Simulation summary

orthorhombic SnGeSi₂O₈ (space group Pmmm, No. 47), +1.5% shear strain between [100] and [001]
functional: PBE0@PBE
calculated band gap: 4.4 eV

alpha-Al₂O₃ (space group R-3c, No. 167), at 15 GPa
functional: GLLB-SC
calculated band gap: 10.3 eV
experiment: Al2O3 (α, R-3c) at ambient pressure: band gap = 8.7 eV (single crystal)

trigonal Na₃AsP₂H₁₈ (space group P-3m1, No. 164), +1.5% biaxial strain in the (10-10) plane
functional: HSE06
calculated band gap: 0.9 eV

rhombohedral NaInO₂ (space group R-3m, No. 166)
functional: PBE
calculated band gap: 1.9 eV
experiment: optical gap = 3.85 eV (from a Tauc plot, at an unstated temperature, by diffuse reflectance, on a powder)

FeO (space group Fm-3m), +2.4% biaxial strain in the (111) plane, other dimensions held
functional: r2SCAN
calculated band gap: 0.0 eV

monoclinic AlB₂N₂As (space group Cm, No. 8), on the lattice of AlB2N2P
functional: r2SCAN+rVV10
calculated band gap: 1.6 eV

GeBiSbSe4 (space group R3m), +0.75% biaxial strain in the (0001) plane
functional: LDA
calculated band gap: 0.0 eV

fersmite (CaNb₂O₆)
functional: PBE0@PBE
calculated band gap: 6.4 eV

GdRh3B (space group Pm-3m), -3.6% uniaxial strain along [001]
functional: PBE
calculated band gap: 0.0 eV
experiment: unstrained GdRh3B (Pm-3m): band gap = 0 eV (metallic, no gap)

orthorhombic BaMnPbBi (space group Imm2, No. 44), +2.4% uniaxial strain along [001]
functional: PBEsol
calculated band gap: 0.0 eV

tetragonal AuCdSb₃ (space group I4mm, No. 107)
functional: r2SCAN
calculated band gap: 0.0 eV

tetragonal Na₅AuO₂S (space group P4/mmm, No. 123), -1.6% biaxial strain in the (001) plane
functional: PBE0@PBE
calculated band gap: 4.1 eV